Calculated properties

When YNiAl in P-62m is calculated with DFT (r2SCAN), the V/N is 18.1 Å3/atom.
Experimentally, HfCoGa2 (I4mm) has a volume of 15.17 Å³/atom (diffraction). We ran DFT (r2SCAN) on HfCoGa2 in No. 107 and found that its V/N is 14.8 Å3/atom.